First-principles data

compound  symmetry  system  theory  remark  result  observed
GaAl3N3As  Pm, No. 6  uniaxial strain ε = -0.8% along [100]  DFT (r2SCAN)  -  volume 13.1 Å³ per atom  -
Sc-Rh-Cu compound ScRhCu4  F-43m, No. 216  -  DFT (PBEsol)  -  lowest optical phonon at the zone centre (negative if imaginary) 105.2 cm⁻¹; electron-phonon coupling constant λ 0.283; electrons' mean free path at 300 K 5.820 nm  -
magnesium gallium tin nitride MgGa2SnN4  Pmm2, No. 25  -  DFT (PBEsol)  -  volume 12.6 Å³ per atom  -
scheelite LaNbO4  -  -  DFT-LDA  -  formation energy -3.54 eV per atom  -
ZrSHCl  R3m, No. 160  -  DD-r2SCANH  -  theoretical smallest direct gap 3.450 eV  -
Ti-In-Sn compound Ti6InSn  P-6m2, No. 187  -  MACE-MPA-0 (machine-learned potential)  -  bulk modulus 116 GPa  -
Sc2GeSe  R-3m, No. 166  -  AM05  -  formation energy -1.26 eV per atom  -
Nb-Mn compound Nb4Mn  I4/m, No. 87  -  HISS  -  density of states within about 0.2 eV of the Fermi level 0.734 states/eV per atom  -
Rh2MnAl  P4/mmm  -  DFT (r2SCAN)  without LO-TO splitting  highest zone-center phonon frequency 306 cm⁻¹  -
Rh3Pt  I4/mmm  -  DFT (PBEsol)  -  volume 13.9 Å³ per atom  -
barium lutetium silver oxide Ba2LuAgO4  P4/mmm, No. 123  at the lattice parameters of Ba2ScAgO4  DFT (PBEsol)  without LO-TO splitting  highest zone-center phonon frequency 703 cm⁻¹  -
Sr2LaFeO6  Fm-3m  -  DFT (r2SCAN)  not the ground state  volume 14.1 Å³ per atom  -
hafnium tin oxide HfSnO4  P2/c, No. 13  -  HLE16  -  theoretical smallest direct gap 4.038 eV  -
CuGa3P2Se2  P-4m2, No. 115  -  WC  -  formation energy -0.39 eV per atom  -
cadmium sulfide CdS  R3m, No. 160  -  hybrid DFT (HSE06)  -  theoretical band gap 2.18 eV  CdS (greenockite, P63mc): band gap = 2.4 eV
Ti-Ir-Cu-Al compound TiIrCuAl6  P4mm, No. 99  -  DFT (PBEsol)  -  formation energy -0.24 eV per atom  -
Pb3SnSeS3  Cm, No. 8  -  HISS  -  energy of mixing from Pb3SnS4 and Pb3SnSe4 in the C2/m structure 3.875 meV/atom  -
Sr-Cd-Bi compound Sr2CdBi2  Cmc2_1, No. 36  at the lattice parameters of Sr2CdSb2  DD-r2SCANH+SOC  -  theoretical band gap 0.26 eV  -
CaLa2AgAl3Ge2  Amm2, No. 38  -  hybrid DFT (HSE06)  -  density of states within about 0.2 eV of the Fermi level 0.359 states/eV per atom  -
tetragonal SrHfO3  I4/mcm, No. 140  -  GLLB-SC  -  theoretical smallest direct gap 7.232 eV  SrHfO3 (Pnma): band gap = 6.1 eV (film, spectroscopic ellipsometry)
niobium cobalt germanide NbCoGe  P4/nmm, No. 129  -  DFT (r2SCAN)  without LO-TO splitting  highest zone-center phonon frequency 319 cm⁻¹  -
calcium aluminum nitride Ca3AlN3  P4/mmm, No. 123  uniaxial strain ε = +1% along [001]  hybrid DFT (HSE06)  without LO-TO splitting  highest zone-center phonon frequency 1001 cm⁻¹  -
Sr-Ru-Ir compound Sr8RuIr3  Pm-3m, No. 221  uniaxial strain ε = -1% along [111]  SevenNet-0 (machine-learned potential)  -  energy relative to the unstrained cell 0.170 meV/atom; uniaxial stress, positive in tension -0.169 GPa  -
MnPt2Ni9  P-3m1  -  DFT (r2SCAN)  -  theoretical band gap 0.00 eV  -
MgGeN2  Cm, No. 8  -  DFT-LDA  doubtful: it includes the strain energy of another functional's geometry  formation energy -0.78 eV per atom  -
InGa5NP4As  R3, No. 146  -  MACE-MPA-0+D3(BJ) (machine-learned potential)  -  formation energy -0.30 eV per atom  -
C2BrNO  P-1, No. 2  at a pressure of 4.5 GPa  DFT-LDA  -  volume 13.7 Å³ per atom  -
Ag2Pb2Se3  C2/m  -  r2SCAN+SOC  doubtful: the gap is so narrow that the bands may be inverted  mean electron effective mass 0.20 electron masses  -
W2VS3Se3  Cm, No. 8  -  rVV10  -  volume 19.6 Å³ per atom  -
Zn-Cu-Al compound ZnCuAl  Ama2, No. 40  -  GAM  -  density of states within about 0.2 eV of the Fermi level 0.159 states/eV per atom  -
SnCSi  Imm2, No. 44  (001) biaxial strain, ε_∥ = +2.4%, ε_⊥ = 0  hybrid DFT (HSE06)  -  theoretical band gap 0.00 eV  -
Ca-Pd-Zn compound Ca4PdZn  P4/mmm, No. 123  -  DFT (PBEsol)  -  formation energy -0.30 eV per atom  -